Simulation summary

rhombohedral F6Hg3Sn (space group R-3)
functional: r²SCAN
V/N: 17.9 A^3/atom

CrB-type BNb
functional: r²SCAN
density: 7.54 g/cc
energy relative to competing phases: -49 meV per atom
cohesive energy Ec: 7.16 eV per atom
DOS at EF: 0.23 per eV per atom
lab value: density = 7.5 g/cm³

tetragonal ordered KSr0.5Ca0.5Bi (space group P-4m2)
functional: GGA-PBE
V/N: 44.2 A^3/atom

betaII-CoLi2O4Si
functional: GGA-PBE
largest local moment: 2.35 Bohr magnetons
spontaneous magnetization: 0.00 T
energy of the lowest non-ferromagnetic order relative to the ferromagnetic state: -13 meV per magnetic atom

YNiAl2 (space group Cmcm)
functional: the RPA on formation and cohesion (on PBEsol's orbitals)
E_f (RPA): -0.66 eV per atom

monoclinic AuLa2LiO6 (space group P21/c)
functional: GGA-PBE
magnetic moment: 0.00 μB/atom

Tl2PbO2 (space group Pna21)
functional: r2SCAN+rVV10
ΔEf: -0.89 eV per atom

orthorhombic CoNiSe4V (space group Imma)
functional: r²SCAN
density: 5.93 g/cc
energy relative to competing phases: 60 meV per atom
cohesive energy Ec: 3.99 eV per atom
DOS at EF: 0.37 per eV per atom

CrP4 (space group C2/c)
functional: GGA-PBE
bulk modulus K: 125 GPa
lab value: bulk modulus = 132.3 GPa (powder, X-ray diffraction in a diamond anvil cell)

tetragonal NTiV (space group P4/nmm)
functional: r²SCAN
magnetic moment: 0.00 μB/atom

tetragonal CrCs2F6Mg (space group P4/mmm)
functional: HSE
decrease in HSE06 Eg on switching to the FM configuration: 0.88 eV
HSE06 electronic gap with all magnetic moments aligned parallel: 3.17 eV

α-Cl3Mo (space group C2/m)
functional: r2SCAN+rVV10
largest local moment: 1.63 Bohr magnetons
spontaneous magnetization: 0.00 T
energy of the lowest non-ferromagnetic order relative to the ferromagnetic state: -209.1 meV per magnetic atom